Calculated properties

| formula | symmetry | case | method | remark | result | observed |
|---|---|---|---|---|---|---|
| SnS2 | - | sheet, +2.4% biaxial strain in its plane | DFT-r2SCAN | without LO-TO splitting | highest phonon wavenumber at q = 0 (without LO–TO splitting) 344 cm^-1 | - |
| Rb2K2Zn2SnSi | Amm2 | - | DFT-HSE06 | - | calculated electronic band gap 0.85 eV | - |
| TiO2(B) | C2/m | -0.5% uniaxial strain along [100] | rigid-ion Morse (force field) | doubtful: it relaxed to a cell whose proportions differ from the given one's by over 8% | elastic strain energy 0.057 meV/atom; uniaxial stress (+ tensile, − compressive) -0.252 GPa | - |
| Cl | I-43m | - | HSE06+D3 | doubtful: two programs disagree under rev-vdW-DF2 | atomic volume 54.6 Å³/atom | Cl (Cmce): volume = 27.89 Å³/atom (55 K, diffraction) |